DFT results

hexagonal AcN in P6_3mc, no. 186, +0.75% biaxial strain in the (0001) plane / r²SCAN (remark: without LO-TO splitting) / highest-frequency Γ mode without LO–TO splitting 379 cm^-1
low quartz (SiO2), -2% biaxial strain in the (0001) plane / PET-OMAD-S+D3(BJ) (machine-learned potential) (remark: without LO-TO splitting) / highest-frequency Γ mode without LO–TO splitting 1116 cm^-1 [experiment: unstrained SiO2 (P3221): highest zone-centre phonon 1157 cm⁻¹ (1.5 K, infrared reflectivity fit)]
tetragonal Ba2PbTi3O9 in P4/mmm, no. 123 / MACE-MPA-0 (machine-learned potential) (remark: without LO-TO splitting) / highest-frequency Γ mode without LO–TO splitting 688 cm^-1
monoclinic ordered Mg0.375Hg0.625O in Pm, no. 6 / MACE-MPA-0 (machine-learned potential) (remark: without LO-TO splitting) / highest-frequency Γ mode without LO–TO splitting 530 cm^-1
murdochite-type Ni6MnO8 in Fm-3m / PBE (remark: not the ground state; without LO-TO splitting) / highest-frequency Γ mode without LO–TO splitting 561 cm^-1
NbVC in P3m1 / PET-OMat-S (machine-learned potential) (remark: without LO-TO splitting) / highest-frequency Γ mode without LO–TO splitting 614 cm^-1
tetragonal LaYAl2O6 in I-42m, no. 121 / SevenNet-0 (machine-learned potential) (remark: without LO-TO splitting) / highest-frequency Γ mode without LO–TO splitting 736 cm^-1
cubic SnTe, +0.75% biaxial strain in the (0001) plane / PBEsol (remark: without LO-TO splitting) / highest-frequency Γ mode without LO–TO splitting 35 cm^-1 [experiment: unstrained SnTe (rock salt, Fm-3m): zone-centre TO phonon 3.2 meV (4 K)]
orthorhombic ordered Sn0.5Si0.5O2 in Cmmm, no. 65, -0.5% uniaxial strain along [100] / PBE (remark: without LO-TO splitting) / highest-frequency Γ mode without LO–TO splitting 806 cm^-1
La2NiGeO6 in P4/mmm / PET-OMat-S (machine-learned potential) (remark: without LO-TO splitting) / highest-frequency Γ mode without LO–TO splitting 689 cm^-1
orthorhombic InGaAl2Sb4 in Pmm2, no. 25, at 4 GPa / PBEsol (remark: without LO-TO splitting) / highest-frequency Γ mode without LO–TO splitting 339 cm^-1
B2 CaCd / r²SCAN (remark: without LO-TO splitting) / highest-frequency Γ mode without LO–TO splitting 147 cm^-1
orthorhombic ordered PbS0.2Se0.8 in Immm, no. 71 / PET-MAD-S 1.6 (machine-learned potential) (remark: without LO-TO splitting) / highest-frequency Γ mode without LO–TO splitting 183 cm^-1
B2 PdAl in Pm-3m, no. 221, +1% biaxial strain in the (110) plane, other dimensions held / MEAM (force field) (remark: without LO-TO splitting) / highest-frequency Γ mode without LO–TO splitting 252 cm^-1
tetragonal YbNi2SiGe in I4mm, no. 107 / PET-OMat-S (machine-learned potential) (remark: without LO-TO splitting) / highest-frequency Γ mode without LO–TO splitting 370 cm^-1
orthorhombic ordered Mg0.5Zn0.5O in Pmc2_1, no. 26, +1.6% uniaxial strain along [100], other dimensions held / rigid-ion Morse (force field) (remark: without LO-TO splitting) / highest-frequency Γ mode without LO–TO splitting 626 cm^-1
CuAu-ordered Ga0.5In0.5P in P-4m2, no. 115, +1.6% biaxial strain in the (001) plane / PBEsol (remark: without LO-TO splitting) / highest-frequency Γ mode without LO–TO splitting 327 cm^-1 [experiment: unstrained Ga0.5In0.5P (alloy, F-43m): highest zone-centre phonon 372 cm⁻¹ (infrared transmission)]
tetragonal TiRuIrAl in P4mm, no. 99 / PET-MAD-S 1.6 (machine-learned potential) (remark: without LO-TO splitting) / highest-frequency Γ mode without LO–TO splitting 422 cm^-1
tetragonal Pb2TiSnO6 in P4/mmm, no. 123 / MACE-MPA-0 (machine-learned potential) (remark: without LO-TO splitting) / highest-frequency Γ mode without LO–TO splitting 704 cm^-1
VTe2, sheet / MACE-MPA-0 (machine-learned potential) (remark: without LO-TO splitting) / highest-frequency Γ mode without LO–TO splitting 248 cm^-1
trigonal ScInBN3 in P3m1, no. 156 / PBEsol (remark: without LO-TO splitting) / highest-frequency Γ mode without LO–TO splitting 717 cm^-1
orthorhombic GeIn2S2Te2 in Imm2, no. 44 / SevenNet-l3i5 (machine-learned potential) (remark: without LO-TO splitting) / highest-frequency Γ mode without LO–TO splitting 284 cm^-1
CdHgBe3Se5 in Imm2 / PET-MAD-S 1.6 (machine-learned potential) (remark: without LO-TO splitting) / highest-frequency Γ mode without LO–TO splitting 538 cm^-1
rhombohedral ZnSnN2 in R3m, no. 160, on the lattice of ZnGeN2 / PBEsol (remark: without LO-TO splitting) / highest-frequency Γ mode without LO–TO splitting 729 cm^-1